Simulation summary

Zr13Hg6N8 (No. 164) | GGA-PBEsol | V/N: 16 Å³/atom
CaLa2PdO6 (P21/c), (010) surface | r²SCAN | specific surface energy: 1.3 J m-2
KAu3S2 (No. 164) | r²SCAN | V/N: 27 Å³/atom
La12CuMg5Pt5TaO36 (No. 2) | r²SCAN | magnetic moment per atom: 0.0 μB per atom
potassium tantalum oxide (No. 221) | r2SCANh | V/N: 13 Å³/atom [experimental value: volume = 12.69 Å³/atom (298 K, diffraction)]
Ni4SnGe (P21/m), (100) surface, no spin | r²SCAN | specific surface energy: 1.1 J m-2
CdSnI4 (P-3m1) | G0W0 with spin-orbit coupling | calculated band gap Eg: 2.7 eV
tetragonal strontium molybdate(VI), (101) facet | r²SCAN | specific surface energy: 0.7 J m-2
PbSn3Nb4O12F4 (No. 2) | r2SCAN+rVV10 | formation energy from the elements: -2.6 eV atom⁻¹
Nb36O37 (No. 65), neutral O vacancy (V(O)), in the oxygen-rich limit | r²SCAN | formation energy E_f: 1.7 eV
NaCa2YTe4 (P2/m) | r2SCAN+rVV10 | formation energy from the elements: -1.7 eV atom⁻¹
rhombohedral samarium orthoaluminate, (02-21) facet | r²SCAN | specific surface energy: 1.7 J m-2